crystal & symmetry & case & theory & remark & calculated band gap [eV] & measured \\
\hline
CdAl4As4Se & Imm2 & - & G0W0 with spin-orbit coupling & - & 2.59 & - \\
NaSr2AlP3 & C2/m & - & HSE06 & - & 0.97 & - \\
Li7SbO6 & R3 & - & r²SCANh & - & 5.60 & - \\
Ag2AsSe3 & P-1 & - & r2SCAN & - & 0.32 & - \\
Cs$_3$Nd(PO$_4$)$_2$ & #11 & - & HSEsol & 4f levels left out & 6.58 & - \\
BeCdSn$_2$P$_4$ & #82 & - & r²SCANh & - & 1.68 & - \\
spinel Sn$_3$N$_4$ & #227 & - & HSE06 with spin-orbit coupling & - & 1.71 & band gap = 1.6 eV (powder, soft X-ray absorption and emission spectroscopy) \\
rock-salt NaCl & Fm-3m & - & HSE06 & - & 6.68 & band gap = 9.1 eV \\
MnCoCuGe2 & P3m1 & - & r2SCAN & - & 0.00 & - \\
AlS & #160 & - & TASK & - & 2.50 & - \\
K$_2$Zn$_3$SiAs$_4$ & #72 & - & HSE06 & - & 1.14 & - \\
Ba$_6$AgO$_2$ & #15 & - & HSE06 & - & 0.00 & - \\
La$_3$Mg$_2$TaO$_9$ & #14 & - & HSE06 & - & 5.27 & LaMg0.6667Ta0.3333O3 (alloy, perovskite): optical gap = 4.6 eV (powder, diffuse reflectance) \\
Ag$_2$Au$_3$ & #83 & - & r²SCAN+rVV10 & - & 0.00 & - \\
NdTa$_3$O$_9$ & #11 & - & DD-r²SCANH & 4f levels left out & 5.51 & - \\
trigonal BiPO$_4$ & - & - & HSE06 & - & 5.77 & BiPO4 (phase not stated): band gap = 3.7 eV \\
Ca2LaBiO6 & Pc & no spin & r²SCAN+rVV10 & - & 2.56 & - \\
LaAuO$_3$ & #57 & - & HSE06 & - & 3.58 & - \\
CaAl$_2$O$_4$ & #227 & - & DD-r²SCANH & - & 7.72 & - \\
TlCuHfSe$_3$ & #63 & - & HSE06 & - & 1.27 & - \\
CaSc2Te4 & C2/m & - & HSE06 & - & 1.20 & - \\
Sr3Ga2O6 & R-3 & - & HSEsol & - & 4.44 & - \\
orthorhombic Sr$_2$Ge & #62 & - & HSE06 & - & 0.79 & - \\
Ag6SiO4(SO4) & I41/amd & - & HSE06 & - & 0.91 & - \\